First-principles data

Compound; Symmetry; Case; lab value; Method; Remark; Result
AgNaSe; Pnma; -; -; DFT (PBEsol); -; computed electronic band gap 0.00 eV
L10 PdFe; P4/mmm; spins alternating (100) planes; -; DFT (PBEsol); -; "crystal density 10.25 g/cm³; mean nearest-neighbour (NN) spacing 2.631 angstrom"
mercuric oxide (HgO); P3₂21; ε = +1.5% along [1-100], all other strain components zero; -; r2SCAN+D3(BJ)-ATM; without LO-TO splitting; highest Γ-point phonon frequency 596 cm⁻¹
PdAu; R-3m; +1% biaxial strain in the (0001) plane, other dimensions held; -; DFT (PBEsol); -; "electronic density of states near the Fermi level (within about 0.2 eV) 0.661 states/eV per atom; mean Fermi speed 5.032 10⁵ m/s; E_strain 3.895 meV/atom; direction-averaged in-plane stress σip (positive for tension) 3.891 GPa"
TiMo₃N₄; P-6m2; +1.6% uniaxial strain parallel to [11-20]; -; DFT (PBE); -; electronic density of states near the Fermi level (within about 0.2 eV) 0.455 states/eV per atom
SnPbGa₂P₂As₂; Cm; -; -; r2SCAN meta-GGA; -; mean atomic volume 21.9 A^3/atom
BaSrZr2O6; Fm-3m; -1.6% biaxial strain in the (001) plane; -; PET-OMAD-S+D3(BJ) (machine-learned potential); -; mean atomic volume 13.8 A^3/atom
RhIrO4; Cmmm; -; -; DFT (PBEsol); -; "length of lattice vector a 6.297 angstrom; b-axis lattice constant 6.351 angstrom; cell parameter along the c axis 3.117 angstrom; crystal density 9.567 g/cm³; mean nearest-neighbour (NN) spacing 1.945 angstrom; minimum distance from Ir to its nearest neighbors 1.923 angstrom"
ordered Sn₀.₂₅Si₀.₇₅; Fmm2; -0.75% biaxial strain parallel to (010); -; r2SCAN meta-GGA; -; computed electronic band gap 0.25 eV
indium nitride (InN); -; -; band gap 0.7 eV (photoluminescence); r2SCANh; -; computed minimum direct band gap 0.561 eV
antiperovskite MgCNi₃; -; -; -; r2SCAN meta-GGA; doubtful: it includes the strain energy of another functional's geometry; heat of formation -0.12 eV atom⁻¹
PdCo₃GeSi₃; R3; -; -; PET-OMat-S (machine-learned potential); -; "G_VRH 71.79 GPa; polycrystalline Young's modulus (Hill) 190.3 GPa; single-crystal elastic constant C11 276.6 GPa; single-crystal elastic constant C12 132.7 GPa; single-crystal elastic constant C13 129.3 GPa; single-crystal elastic constant C33 297.2 GPa"
β-tin; -; -2% biaxial strain parallel to (001); -; GFN1-xTB (tight binding); -; minimum optical phonon frequency ω_min at the Γ point (imaginary modes negative) -52.87 cm⁻¹
Al2PAs; P-4m2; -; -; GFN1-xTB (tight binding); -; mean atomic volume 21.4 A^3/atom
SnCdO₂; P4mm; -; -; r2SCAN+rVV10; -; reciprocal of the direction-averaged inverse hole effective mass 0.706 m_0
ordered HgS₀.₅Se₀.₅; R-3m; -; -; r2SCAN meta-GGA; -; "electronic density of states near the Fermi level (within about 0.2 eV) 0.415 states/eV per atom; mean Fermi speed 4.817 10⁵ m/s"
W₂MoSi₆; C222; +0.5% biaxial strain parallel to (010); -; PET-MAD-S 1.6 (machine-learned potential); -; mean atomic volume 13.4 A^3/atom
GeSi2N4; P21/m; +2% biaxial strain in the (001) plane; -; HSE06@PBE; -; computed electronic band gap 5.15 eV
BaSnBr4; P4/nmm; -; -; rVV10; -; computed electronic band gap 2.43 eV
HfZrSi₂O₈; I-4m2; -; -; r2SCAN meta-GGA; -; reciprocal of the direction-averaged inverse hole effective mass 2.361 m_0
silver sulfide (Ag₂S); Pn-3m; -; Ag2S (α): formation enthalpy -0.114 eV/atom (298.15 K); DFT (PBE); -; heat of formation -0.06 eV atom⁻¹
hexagonal NiSe; P63/mmc; -; volume 15.51 Å³/atom (diffraction); LAK; -; mean atomic volume 16.1 A^3/atom
ordered Ta₀.₇₅Nb₀.₂₅Ru; Pmmm; -; -; MACE-MPA-0 (machine-learned potential); without LO-TO splitting; highest Γ-point phonon frequency 204 cm⁻¹
Fe₃Co₄Ni₂Si₃; P-3m1; (0001)-plane biaxial strain: +2%, cell clamped out of plane; -; DFT (PBE); -; computed electronic band gap 0.00 eV
Ta₃AlC₂ MAX phase; -; -2% biaxial strain parallel to (0001); -; r2SCAN meta-GGA; -; electronic density of states near the Fermi level (within about 0.4 eV) 0.141 states/eV per atom
ordered Mg₀.₅Zn₀.₅Se; R-3m; -; -; LAK; -; heat of formation -0.89 eV atom⁻¹
ZrVWC₂; R3m; -; -; PET-OMAD-S (machine-learned potential); -; minimum optical phonon frequency ω_min at the Γ point (imaginary modes negative) 103.3 cm⁻¹
SnHfO₄; Cmmm; -; -; PW91; doubtful: it includes the strain energy of another functional's geometry; heat of formation -2.56 eV atom⁻¹
ScNbSiGe; Pmc21; -; -; DFT (PBE); -; computed electronic band gap 0.00 eV
H₄AsF; P6₃mc; -; -; DFT (PBE); -; "crystal density 1.024 g/cm³; mean nearest-neighbour (NN) spacing 1.341 angstrom; cell parameter along the c axis 9.861 angstrom; As-site bond length averaged over the 4 nearest neighbours 1.691 angstrom"
potassium yttrium tetrafluoride (KYF₄); R-3m; -; -; DFT-LDA; -; heat of formation -3.96 eV atom⁻¹
MoNb; P4/mmm; -; -; WC; -; "polarization-averaged intraband plasma energy 8.147 eV; intraband plasma frequency ωp (E ∥ ab) 8.017 eV; ħω_p,c 8.401 eV; ⟨ρλ⟩ (orientational average) 6.104 10⁻¹⁶ Ω m²; basal-plane resistivity scaling figure of merit (ρ0λ) 6.290 10⁻¹⁶ Ω m²; ρλ along the c-axis 5.764 10⁻¹⁶ Ω m²"